{"formula": "W-Mo compound W7Mo", "sg": "P-4m2", "case": "uniaxially strained by +2% along [110]", "xc": "r2SCAN meta-GGA", "V/N [Å³/atom]": 16}
{"formula": "In2SeS", "sg": "P-6m2", "case": "(0001) biaxial strain, ε = -2%", "xc": "r2SCAN+rVV10", "V/N [Å³/atom]": 27}
{"formula": "cubic boron monoarsenide", "sg": "F-43m", "xc": "r2SCAN meta-GGA", "V/N [Å³/atom]": 14, "experimental value": "volume = 13.63 Å³/atom (diffraction)"}
{"formula": "ZrTi2Nb2N5 (zirconium titanium niobium nitride)", "sg": "R3m", "case": "uniaxially strained by -3.6% along [0001]", "xc": "PET-MAD-S 1.6 (machine-learned potential)", "V/N [Å³/atom]": 10}
{"formula": "CuRuBC", "sg": "Amm2", "xc": "DFT-LDA", "V/N [Å³/atom]": 9}
{"formula": "CdCuW2O8", "sg": "P2", "xc": "PET-OMat-S (machine-learned potential)", "V/N [Å³/atom]": 12}
{"formula": "rock-salt barium monosulfide", "sg": "Fm-3m", "case": "at 3 GPa", "xc": "DFT (PBE)", "V/N [Å³/atom]": 32, "experimental value": "BaS (Fm-3m) at ambient pressure: volume = 32.58 Å³/atom (diffraction)"}
{"formula": "Mo3ReS8", "sg": "Imm2", "case": "-1.2% uniaxial strain along [100]", "xc": "DFT-LDA", "V/N [Å³/atom]": 17}